crystal, symmetry, case, theory, remark, top zone-centre optical mode [cm⁻¹], measured
ordered Ta₀.₄Nb₀.₆C, No. 187, -, PET-OMat-S (machine-learned potential), without LO-TO splitting, 645, -
wurtzite BN, -, "(101̄0) in-plane biaxial strain of +1.6%, no out-of-plane cell relaxation", r2SCAN+D3(BJ)-ATM, without LO-TO splitting, 1126, "unstrained BN (hexagonal, P63/mmc): highest zone-centre phonon 1370 cm⁻¹ (Lorentz oscillator parameters from literature infrared data)"
ordered AlTe₀.₂₅Se₀.₅S₀.₂₅, No. 160, -, PET-MAD-S 1.6+D3(BJ) (machine-learned potential), without LO-TO splitting, 451, -
HfSSe, P3m1, -, vdW-DF, without LO-TO splitting, 290, -
InN, F-43m, "-4.5% biaxial strain in the (001) plane, other dimensions held", PET-OMAD-S+D3(BJ) (machine-learned potential), without LO-TO splitting, 564, "InN (F-43m): highest zone-centre phonon 457 cm⁻¹ (film, Raman scattering)"
Li6O2ClBr, P4/mmm, -1% biaxial strain in the (001) plane, r²SCAN, without LO-TO splitting, 569, -
CaF₆Pt, No. 148, -, PBE, without LO-TO splitting, 596, -
Cu₂Hg₃Pt₃, No. 99, -, PET-MAD-S 1.6 (machine-learned potential), without LO-TO splitting, 169, -
ordered Si₀.₅Ge₀.₅, No. 8, ε_biax = -1.6% in the (010) plane, GFN1-xTB (tight binding), without LO-TO splitting, 438, "Si0.5Ge0.5 (diamond-type random alloy, Fd-3m): highest zone-centre phonon 490 cm⁻¹ (film, 300 K, Raman scattering)"
AlCl₃, No. 12, -, PBE+D3(BJ), without LO-TO splitting, 442, -
ordered MgGe₀.₅Si₀.₅N₂, No. 7, -, PET-MAD-S 1.6+D3(BJ) (machine-learned potential), without LO-TO splitting, 892, -
tetragonal H₂Ti, -, "(001) in-plane biaxial strain of +1.6%, no out-of-plane cell relaxation", PBEsol, without LO-TO splitting, 1342, -